DFT results

At the hybrid DFT (HSE06) level, CuNi₂Ti (P4/mmm) shows a DOS near EF (about ±0.4 eV) of 0.295 states/eV per atom. According to hybrid DFT (HSE06), In₄AuSb(112̄0) (R3̄m) (slab thickness = 9.2 Å) (remark: doubtful: it includes the strain energy of another functional's geometry) has a surface formation energy of 0.41 J/m^2. At the DFT (r2SCAN) level, AlCu₂AgS₄ (I4̄2m) shows a lattice parameter a of 5.432 Å and a length of lattice vector c of 10.38 Å. At the vdW-DF2 level, Se substituting for Te (site 3 of 3) in Mo2V2S5Te3 (Cm) (1 in 6) (remark: doubtful: it includes the strain energy of another functional's geometry) shows a ΔE_sub of -0.98 eV. At the DFT (r2SCAN) level, beta-CdUO₄(010) (slab thickness = 3.5 Å) shows an electron affinity (EA) of 4.62 eV. At the r²SCAN+D3(BJ) level, MoW₂SeS₃Te₂ (Cm) shows a me* of 0.66 mₑ. At the HSE06+D3(BJ) level, a neutral Sb vacancy (site 4 of 4) in Sb4Te2Se (C2/m) (42-atom cell, from the pure elements) (remark: doubtful: it includes the strain energy of another functional's geometry) shows a formation enthalpy of 2.21 eV. At the r²SCAN+D3(BJ)+SOC level, Bi₂Sb₂S₃Se₃ (Pmc2₁) shows an atomic volume of 26.6 Å^3/atom. According to optB88-vdW, Ru₂VMg (P4/mmm) (remark: doubtful: it includes the strain energy of another functional's geometry) has an E_form of -0.27 eV/atom. At the HSEsol level, SnAg₃Mg₄(112̄0) (R3̄m) (slab thickness = 9.5 Å) (remark: doubtful) shows a DOS near EF (about ±0.2 eV) of 0.307 states/eV per atom. At the r²SCAN+D3(BJ) level, a scandium atom occupying an indium lattice site (site 2 of 2) in ordered In₀.₆Ga₀.₄N (I4̄m2) (1/15 substitution) shows a ΔE_sub of -3.51 eV. At the hybrid DFT (HSE06) level, the (010) surface of RbVO3 (Pbcm) (11.3 Å film) (remark: doubtful: the run may have ended in a false, metastable or unconverged electronic or spin state) shows a calculated E_gap of 4.57 eV. Experiment gives bulk RbVO3 (Pbcm) a band gap of 3.1 eV (powder, 295 K, diffuse reflectance). According to DFT (r2SCAN), a tin atom occupying an aluminum lattice site in Al₂CS (P4̄m2) (1/16 substitution) has a lattice parameter a of 3.460 Å, a length of lattice vector c of 5.160 Å, a mean dopant–neighbour distance over the 2 closest atoms of 2.120 Å and a lattice volume change on a per-atom basis of 1.861 %. According to vdW-DF3-opt2, ZrTeSe (Cm) has an atomic volume of 24.1 Å^3/atom. According to hybrid DFT (HSE06), K₂RbH₂F(110) (I4/mmm) (slab thickness = 8.4 Å) has an electron affinity (EA) of 0.61 eV. At the WC level, NbZr₃N₃(110) (Cmcm) (slab thickness = 12.6 Å) shows a calculated E_gap of 0.00 eV. According to WC, Cd₂MgS₃(100) (Cmc2₁) (slab thickness = 6.1 Å) has a VBM depth below vacuum of 6.10 eV. At the HISS level, N substituting for O in anti-CdI2-type Ti2O (P-3m1) (1 in 9) shows a DOS near EF (about ±0.4 eV) of 0.216 states/eV per atom. At the DFT (r2SCAN) level, the (100) surface of Rb2AgNbS4 (Fddd) (7.3 Å film) shows an E_vac − EF of 3.82 eV. At the DFT (PBEsol) level, a palladium atom occupying a gold lattice site in AuY₂ (Pnma) (1/8 substitution) shows a DOS near EF (about ±0.4 eV) of 0.882 states/eV per atom. According to HSE06+D3(BJ), a sheet of W2S3Te (C2/m) (1 layer) (remark: doubtful) has a harmonic mean of the directional hole effective masses of 0.436 mₑ. According to r²SCAN+rVV10, a gold atom occupying a magnesium lattice site in pyrite-type magnesium dioxide (1/16 substitution) has a net spin magnetisation per cell of 1 μ_B and a maximum local spin moment of 0.481 μ_B. At the DFT (LDA) level, InNi₃Ag (C2/m) shows a net spin moment of 0.00 Bohr magnetons per atom. According to DFT (LDA), InRh₄Se₈(001) (F4̄3m) (slab thickness = 10.5 Å) has a DOS near EF (about ±0.2 eV) of 0.519 states/eV per atom. According to DFT (PBEsol), Ir₅Mn(010) (Cmmm) (slab thickness = 5.7 Å) has an E_vac − EF of 5.36 eV. At the HSEsol level, the (100) surface of MgMnP (P4/nmm) (9.3 Å film) shows an E_vac − EF of 4.23 eV. At the GAM level, zinc tungsten oxide(010) (P2₁/c) (slab thickness = 9.3 Å) shows a VBM depth below vacuum of 7.39 eV. At the DFT (LDA) level, a vanadium atom occupying a titanium lattice site in Al₃FeTi₃Si₂ (P6̄2m) (with 16.7% vanadium) shows a DOS near EF (about ±0.4 eV) of 0.721 states/eV per atom. According to revTPSS, Pb₆Se₅Te(010) (C2/m) (slab thickness = 13.1 Å) has an electron affinity (EA) of 3.60 eV. According to MACE-MPA-0 (machine-learned potential), ordered AlAs₀.₂Sb₀.₈ (Imm2) has a bulk modulus K of 55 GPa. At the r²SCAN+SOC level, Zn₂AgZr (Fm3̄m) shows an atomic volume of 16.6 Å^3/atom. At the rVV10+U level, α-uranic oxide(101̄0) (P3̄m1) (slab thickness = 16.3 Å) shows a calculated minimum vertical band gap of 1.777 eV. Experimentally, bulk UO3 (P21) has a band gap of 2.17 eV (experimental value quoted from Idriss).